Simulation summary

* trigonal IrNi3Se8 (P-3m1): rVV10 average volume per atom 19.6 Å3/atom
* rhombohedral Ca2Pd6Si (R-3m): DFT (r2SCAN) average volume per atom 17.5 Å3/atom
* trigonal Ni2RuSi4W2 (P3m1): r2SCAN+rVV10 average volume per atom 14.6 Å3/atom
* rutile molybdenum dioxide (P4_2/mnm): SevenNet-l3i5 (machine-learned potential) average volume per atom 12.2 Å3/atom [measured: volume 11.02 Å³/atom (diffraction)]
* rhombohedral ordered InTe0.4Se0.4S0.2 (R3m): SevenNet-l3i5 (machine-learned potential) average volume per atom 27.7 Å3/atom
* orthorhombic BaGaZn (Pnma): DFT (r2SCAN) average volume per atom 25.6 Å3/atom
* triclinic Ag2GeHgS2Se2 (P1): PET-OMat-S+D3(BJ) (machine-learned potential) average volume per atom 24.3 Å3/atom
* monoclinic Ag2BGaS4 (C2): DFT (PBEsol) (remark: doubtful: it relaxed to a cell whose proportions differ from the given one's by over 8%) average volume per atom 18.2 Å3/atom
* monoclinic ordered Li4Sr0.5Ca0.5Bi2 (P2/m): MACE-MPA-0 (machine-learned potential) average volume per atom 23.8 Å3/atom
* LiSbO2 (P21/m): vdW-DF2 average volume per atom 16.2 Å3/atom
* orthorhombic MgSnSr (Pnma): MACE-MPA-0 (machine-learned potential) average volume per atom 29.6 Å3/atom [measured: volume 29.35 Å³/atom (diffraction)]
* monoclinic Co2PdSe4 (C2/m): hybrid DFT (HSE06) average volume per atom 17.7 Å3/atom
* monoclinic CaCdO4SnZn (Pm): SOGGA average volume per atom 16.0 Å3/atom
* orthorhombic dimanganese boride (Fddd): DFT (r2SCAN) average volume per atom 8.6 Å3/atom [measured: Mn2B (I4/mcm): volume 9.29 Å³/atom (diffraction)]
* tetragonal ordered Hf0.2Zr0.8Zn (P4/mmm): DFT (r2SCAN) average volume per atom 18.2 Å3/atom
* triclinic Mo2RuTe4 (P-1): PET-OMAD-S (machine-learned potential) average volume per atom 24.4 Å3/atom